First-principles data

With DFT (LDA), we obtain for SrSi2 (space group P63/mmc) a formation energy of -0.41 eV/atom. Experiment gives SrSi2 (I41/amd) a formation enthalpy of -0.4177 eV/atom (298 K, Knudsen effusion mass spectrometry and weight loss).